Calculated properties

When the (100) face of lithium silver molybdenum oxide LiAgMoO₄ (I-4, no. 82) (film 10.1 angstroms in thickness) is calculated with DFT (PBEsol), the calculated direct band gap is 2.877 eV.

We ran HSE12+SOC on the lanthanum platinum nitride La₂PtN₂ (I4/mmm, no. 139) and found that its calculated direct band gap is 0.238 eV.

We ran r2SCAN meta-GGA on the (001) face of Li₄SeO₅ (C2/c, no. 15) (film 15.5 angstroms in thickness) and found that its calculated direct band gap is 3.554 eV.

When a nanosheet of ordered W₀.₅Mo₀.₅S₁.₅Te₀.₅ (Cm, no. 8) (2L) is calculated with r2SCAN+D3(BJ), the calculated direct band gap is 0.603 eV.

We ran HSE12 on SrGe2I6 (C2/m) and found that its calculated direct band gap is 3.316 eV.

We ran DFT (PBEsol) on the (110) face of potassium hexafluoronickelate (Fm-3m, no. 225) (film 11.4 angstroms in thickness) and found that its calculated direct band gap is 1.482 eV.

We ran LAK on the magnesium sulfide MgS₂ (Pa-3, no. 205) and found that its calculated direct band gap is 3.334 eV.

We ran HSE06 hybrid DFT on the yttrium molybdenum nitride YMoN₃ (P2₁/m, no. 11) and found that its calculated direct band gap is 2.332 eV.

When the (110) face of calcium zinc phosphide CaZnP (C2/m, no. 12) (film 3.7 angstroms in thickness) is calculated with HSE06 hybrid DFT, the calculated direct band gap is 1.251 eV.

We ran HISS on the (100) face of Ba₂ZnAsSb (P2₁/m, no. 11) (film 14.9 angstroms in thickness) and found that its calculated direct band gap is 1.220 eV.

We ran HSE06 hybrid DFT on the (010) face of ordered RbAuSe₀.₅Te₀.₅ (Amm2, no. 38) (film 3.5 angstroms in thickness) (remark: doubtful: the cells may differ in a second way, such as a distortion that only some of them made, so their differences needn't come from the stated change) and found that its calculated direct band gap is 2.204 eV.

We ran HSE06+D3 on a nanosheet of ordered InSe₀.₅S₀.₅ (Pmn2₁, no. 31) (2L) and found that its calculated direct band gap is 2.087 eV.

When the (010) face of rubidium silver tantalum sulfide Rb₂AgTaS₄ (Fddd, no. 70) (film 16.9 angstroms in thickness) is calculated with DFT-LDA, the calculated direct band gap is 1.851 eV.

We ran DFT-LDA on the (10-10) surface of CsIBr2 (R-3m) (3.7 Å film) (remark: doubtful: a label or description may not fit the structure that was computed) and found that its calculated direct band gap is 2.523 eV.

When the (010) face of trilithium tantalate (C2/m, no. 12) (film 7.6 angstroms in thickness) is calculated with HISS+SOC, the calculated direct band gap is 4.305 eV. Experimentally, bulk Li3TaO4 (alloy, Fm-3m) has a smallest direct gap of 4.95 eV (diffuse reflectance).

When the (001) face of cobalt vanadium oxide CoVO₄ (C2/m, no. 12) (film 11.8 angstroms in thickness) is calculated with HSE06 hybrid DFT, the calculated direct band gap is 2.614 eV.

When the (001) face of cesium mercury bromide Cs₂HgBr (Cmcm, no. 63) (film 5.2 angstroms in thickness) is calculated with r2SCAN+SOC (remark: doubtful: the gap is so narrow that the bands may be crossed or inverted), the calculated direct band gap is 0.239 eV.

We ran HISS+SOC on the (110) face of Cs₂Al₂P₂S (C2/m, no. 12) (film 11.2 angstroms in thickness) and found that its calculated direct band gap is 3.037 eV.

When RuAsSe (P2₁/c, no. 14) is calculated with revTPSS, the calculated direct band gap is 0.956 eV.

We ran HSE06+D3(BJ) on Bi₄Sb₂S₂Te₇ (P1, no. 1) and found that its calculated direct band gap is 0.572 eV.

We ran r2SCAN+rVV10 on the (100) face of ordered Si₀.₅Ge₀.₂₅Sn₀.₂₅ (P2/m, no. 10) (film thickness: 13.3 Å, termination: H) and found that its calculated direct band gap is 0.271 eV.

We ran HSE06 hybrid DFT on Cs2PtH4 (P42/mnm) and found that its calculated direct band gap is 4.391 eV.

When the cadmium tin selenide Cd₃SnSe₄ (I-42m, no. 121) is calculated with HISS, the calculated direct band gap is 2.283 eV and the hole effective mass m_h* harmonically averaged over directions is 0.727 m_0.

When the indium aluminum phosphide In₂AlP₃ (Cm, no. 8) is calculated with r2SCAN meta-GGA, the calculated direct band gap is 1.787 eV.